First-principles data

PBE predicts that Mn2AuAl [Pmmm] (-1.5% biaxial strain in the (001) plane) has a density of states within about 0.2 eV of the Fermi level of 0.767 states/eV per atom, a mean Fermi velocity of 3.119 10⁵ m/s, a spin polarisation near the Fermi level of -51.32 % and a largest spin moment on one atom of 3.193 μB.
PBEsol+SOC gives SiGe [I-4m2] a density of states within about 0.2 eV of the Fermi level of 0.377 states/eV per atom and a mean Fermi velocity of 13.30 10⁵ m/s.
LDA gives hexagonal La2Ge [P63/mmc, no. 194] a density of states within about 0.2 eV of the Fermi level of 1.371 states/eV per atom.
r2SCAN predicts that MnCu2Al Heusler alloy [Fm-3m, no. 225] has a density of states within about 0.2 eV of the Fermi level of 0.310 states/eV per atom, a mean Fermi velocity of 8.451 10⁵ m/s, a spin polarisation near the Fermi level of -9.08 % and a largest spin moment on one atom of 3.733 μB. When it is measured, the ordered moment is 3.7 μB (for Mn, 77 K, neutron diffraction).
LDA predicts that hexagonal WReS4 [P-6m2, no. 187] (under 2 GPa) has a density of states within about 0.2 eV of the Fermi level of 0.572 states/eV per atom and a largest spin moment on one atom of 0.000 μB.
PBEsol predicts that monoclinic CoAuCu2Sn4 [P2/m, no. 10] ((001)-plane biaxial strain: -1%) has a density of states within about 0.2 eV of the Fermi level of 0.493 states/eV per atom, an energy relative to the unstrained cell of 2.025 meV/atom and a mean in-plane stress, positive in tension of -1.502 GPa.
PBEsol gives monoclinic NbVNi6 [C2/m, no. 12] (-1% uniaxial deformation along [001]) a density of states within about 0.2 eV of the Fermi level of 0.531 states/eV per atom, an energy relative to the unstrained cell of 0.607 meV/atom and a uniaxial stress, positive in tension of -1.642 GPa.
PBE gives trigonal La2YTiO6 [P3m1, no. 156] a density of states within about 0.2 eV of the Fermi level of 0.235 states/eV per atom, a spin polarisation near the Fermi level of 99.94 % and a largest spin moment on one atom of 0.894 μB.